* Sc3SiO in No. 127: r2SCAN volume per atom 16.0 Å^3/atom
* alpha-cristobalite GeO2, (100) in-plane biaxial strain of -1%: MACE-MPA-0 (machine-learned potential) volume per atom 15.8 Å^3/atom [lab value: unstrained GeO2 (P42/mnm): volume = 9.22 Å³/atom (diffraction)]
* Hf2ZrMoSe8 in No. 12: rVV10 (remark: not the ground state) spin polarisation in the vicinity of the Fermi level 51.18 %
* SrPtF in No. 166: PET-MAD-S 1.6 (machine-learned potential) E_f -2.45 eV per atom
* HgAl2 in Fm-3m, on the lattice of AuAl2: HSE06 calculated energy gap 0.00 eV
* Sc3C in No. 167: SevenNet-0 (machine-learned potential) volume per atom 19.8 Å^3/atom
* LiO8 in No. 5, -2.4% biaxial (001) strain at constant perpendicular cell length: HSEsol calculated energy gap 0.00 eV
* Cs2AgF3 in No. 71: PBEsol volume per atom 21.7 Å^3/atom
* Ag2In in No. 63, (001) in-plane biaxial strain of -1.5%: PBEsol (remark: doubtful: the k-mesh, or the interpolation on it, may be too coarse; without LO-TO splitting) highest optical phonon frequency at Γ 164 cm⁻¹
* In2AlGaS4 in No. 8, (010) in-plane biaxial strain of -0.5%: DD-r2SCANH calculated energy gap 1.71 eV
* ZnHgSn2P3Sb in No. 1: LDA E_f -0.04 eV per atom
* MgCo2Al3 in P4/mmm, on the lattice of MgRu2Al3: LDA density of states N(E) averaged over approximately E_F ± 0.2 eV 0.605 states/eV per atom, spin polarisation in the vicinity of the Fermi level -23.74 %, maximum local spin moment 0.337 μB